DFT results

At the optB88-vdW level, 2H-copper aluminum dioxide (P6₃/mmc) (remark: without LO-TO splitting) shows a highest optical phonon frequency at Γ of 825 cm⁻¹. Measurements on CuAlO2 (delafossite, R-3m) find a highest zone-centre phonon of 767 cm⁻¹ (powder, Raman spectroscopy).
At the PET-MAD-S 1.6 (machine-learned potential) level, the hafnium platinum nickel germanide Hf₂PtNiGe₂ (P4̄m2) (-1% biaxial strain in the (001) plane) (remark: without LO-TO splitting) shows a highest optical phonon frequency at Γ of 248 cm⁻¹.
At the GFN1-xTB (tight binding) level, GeSi₅ (I4̄m2) (at 1 GPa) (remark: without LO-TO splitting) shows a highest optical phonon frequency at Γ of 450 cm⁻¹.
At the PET-OMat-S (machine-learned potential) level, the zirconium ruthenium nitride ZrRuN₂ (R3̄m) (+3.6% shear strain between [0001] and [1-100]) (remark: without LO-TO splitting) shows a highest optical phonon frequency at Γ of 619 cm⁻¹.